Calculated properties

MgFeGaO$_4$ in #74, (121) face by r2SCAN+U (remark: may be polar) -> surface energy 1.58 J/m2
Ca$_3$Ga$_3$N$_5$ in #2 by DFT-HSE06 -> calculated least direct gap 2.97 eV, calculated band gap with spin-orbit coupling 2.97 eV
BaMg$_2$V$_2$O$_8$ in #142 by r2SCAN+U -> formation energy -2.90 eV/atom
NiGeSi in #216, (111) face by RPBE -> adsorption energy of H by RPBE -0.10 eV
BaZn(CO$_3$)F$_2$ in #176, (11-24) face by DFT-r2SCAN -> surface energy 0.61 J/m2
Ti$_3$MoAl$_2$ in #164, (10-12) face by DFT-r2SCAN -> work function 4.57 eV
Sn$_5$Te$_7$ in #12 by r2SCAN+rVV10 -> formation energy -0.20 eV/atom
Ti$_3$MoIr$_2$ in #164, (10-14) face by DFT-r2SCAN -> work function 3.81 eV
CuPS$_3$ in #136 by r2SCAN+rVV10 -> formation energy -0.30 eV/atom
PtVO$_4$ in #109 by DFT-r2SCAN -> shear modulus 106 GPa, Young's modulus 280 GPa
Li$_3$Pt$_3$As$_2$ in #199 by DFT-r2SCAN -> density 6.70 g/cm³, energy above competing phases 219 meV/atom, cohesive energy 3.91 eV/atom, states at Fermi level 0.22 per eV per atom
Pb$_7$Ti$_{12}$SnO$_{32}$ in #8 by HSE06+D3 -> calculated band gap with spin-orbit coupling 2.57 eV, density 6.32 g/cm³, energy above competing phases 51 meV/atom
Cu2CdSnSe3S in Cm, interstitial Co by the study of a defect (r2SCAN, against HSE06's band edges) -> defect's formation energy in mid-gap, under the growth that favours it 1.71 eV, interstitial's formation energy in mid-gap, from its element 1.46 eV
Y3Cu3Sb4 in I-43d, temperature: 300 by r2SCAN+rVV10 -> lattice thermal conductivity in its best direction at 300 K by the Boltzmann equation in r2SCAN 2.82 W/(m K), mean lattice thermal conductivity with one isotope of each element at 300 K by the Boltzmann equation in r2SCAN 2.92 W/(m K), share of the heat-carrying phonons' scattering that is by four-phonon collisions at 300 K by the Boltzmann equation in r2SCAN 5.7 %, free path beyond which half of the heat is carried at 300 K by the Boltzmann equation in r2SCAN 26.8 nm, lattice thermal conductivity along a at 300 K by the Boltzmann equation in r2SCAN 2.82 W/(m K), lattice thermal conductivity along b at 300 K by the Boltzmann equation in r2SCAN 2.82 W/(m K) [lab value: thermal conductivity = 3.8 W/(m K) (300 K, less the electrons' part)]
W$_4$B$_3$ in #12 by DFT-r2SCAN -> surface energy of the lowest termination of the easiest face at the B-rich limit 2.88 J/m², work function of the lowest termination of the easiest face at the B-rich limit 4.66 eV
KSn3Te4 in Cmmm by DFT-PBEsol -> magnetic moment 0.00 μB/atom
Be2Ge2AsP3 in C2 by r2SCAN+rVV10 -> density 3.84 g/cm³, energy above competing phases 4 meV/atom, cohesive energy 4.01 eV/atom
V-phase Sc$_2$AlSi$_2$ by DFT-r2SCAN -> magnetic moment 0.00 μB/atom
Pb$_3$As$_2$ in #166, compare: elements by DFT-PBEsol -> volume in PBEsol 28.14 Å³ per atom, formation energy in PBEsol -0.014 eV per atom
Sc$_3$Fe$_7$B$_2$ in #166, (01-18) face by DFT-r2SCAN -> work function 3.89 eV
C$_6$H$_8$N$_4$ in #33 by DFT-r2SCAN -> magnetic moment 0.00 μB/atom
Ba2CaSb2 in P21/c by r2SCAN+rVV10 -> magnetic moment 0.00 μB/atom
Ba$_4$HfTi$_3$O$_{12}$ in #107, (310) face by HSE06, as a correction to r2SCAN+rVV10 (remark: from the mean of two faces 0.7 eV apart; a learned potential puts a cut that couldn't be used 0.15 J/m² lower; the crystal distorts in a learned potential) -> ionisation energy by HSE06 6.25 eV, electron affinity by HSE06 at the most stable face 2.64 eV
Ti$_2$Co$_7$ in #69, (101) face by DFT-r2SCAN -> surface energy 2.34 J/m2